cubic Cd3 In1 [Pm-3m], under biaxial strain of +0.8% in the (001) plane
functional: HSE
density of states within about 0.2 eV of the Fermi level: 0.296 states/eV per atom
mean Fermi velocity: 16.21 10⁵ m/s

hexagonal tantalum diboride, under biaxial strain of -1.5% in the (10-10) plane
functional: r²SCAN
density of states within about 0.2 eV of the Fermi level: 0.309 states/eV per atom
mean Fermi velocity: 9.276 10⁵ m/s
energy relative to the unstrained cell: 8.701 meV/atom
mean in-plane stress, positive in tension: -10.26 GPa

Ni [Fm-3m], +1.5% uniaxial strain along [111]
functional: BLYP
density of states within about 0.2 eV of the Fermi level: 1.691 states/eV per atom
mean Fermi velocity: 2.759 10⁵ m/s
spin polarisation near the Fermi level: -80.45 %
largest spin moment on one atom: 0.624 μB
experiment: unstrained Ni (Fm-3m): ordered moment 0.62 μB (for Ni, neutron scattering)

eta-AuSn4 [Ccce], +5.4% shear strain between [001] and [100]
functional: GGA-PBEsol
density of states within about 0.2 eV of the Fermi level: 0.443 states/eV per atom
energy relative to the unstrained cell: 8.099 meV/atom
shear stress: 1.789 GPa

orthorhombic Co2 Fe1 Pt5 [Cmmm]
functional: GGA-PBEsol
density of states within about 0.2 eV of the Fermi level: 1.164 states/eV per atom
spin polarisation near the Fermi level: -44.16 %
largest spin moment on one atom: 3.003 μB

hexagonal Ni7 Pb1 [P-6m2]
functional: PBEsol+SOC
density of states within about 0.2 eV of the Fermi level: 1.603 states/eV per atom
largest spin moment on one atom: 0.575 μB
largest orbital moment on one atom, in size: 0.073 μB

hexagonal Al6 Mn1 Sn2 [P-62m]
functional: GGA-PBEsol
density of states within about 0.2 eV of the Fermi level: 0.299 states/eV per atom
spin polarisation near the Fermi level: 2.64 %
largest spin moment on one atom: 0.631 μB

monoclinic Au1 In1 Pd4 [C2/m], under biaxial strain of +0.8% in the (001) plane
functional: GGA-PBEsol
density of states within about 0.2 eV of the Fermi level: 0.498 states/eV per atom
energy relative to the unstrained cell: 1.113 meV/atom
mean in-plane stress, positive in tension: 1.527 GPa

monoclinic Fe6 Pd1 [C2/m]
functional: r²SCAN
density of states within about 0.2 eV of the Fermi level: 0.554 states/eV per atom
spin polarisation near the Fermi level: -54.93 %
largest spin moment on one atom: 2.914 μB

Ir5Ni3 [I-4m2], -2.4% biaxial strain in the (001) plane
functional: r2SCAN+rVV10
density of states within about 0.2 eV of the Fermi level: 1.400 states/eV per atom

cubic C1 Ga1 Ti3 [Pm-3m], biaxially strained by +3% in the (001) plane, cell otherwise fixed
functional: HSE
density of states within about 0.2 eV of the Fermi level: 0.490 states/eV per atom
energy relative to the unstrained cell: 31.96 meV/atom
mean in-plane stress, positive in tension: 11.18 GPa

VZn3 [P63/mmc]
functional: LDA
density of states within about 0.2 eV of the Fermi level: 0.799 states/eV per atom
largest spin moment on one atom: 0.998 μB

tetragonal Cu1 O4 Y2 [I4/mmm]
functional: r²SCAN
density of states within about 0.2 eV of the Fermi level: 0.095 states/eV per atom

tetragonal molybdenum dioxide, under biaxial strain of -0.75% in the (110) plane
functional: TM
density of states within about 0.2 eV of the Fermi level: 0.246 states/eV per atom
spin polarisation near the Fermi level: 83.23 %
largest spin moment on one atom: 1.813 μB

ScPdSn [P-62m], -1% uniaxial strain along [0001]
functional: AM05
density of states within about 0.2 eV of the Fermi level: 0.383 states/eV per atom

Nb8Rh [I4/mmm]
functional: GGA-PBEsol
density of states within about 0.2 eV of the Fermi level: 0.823 states/eV per atom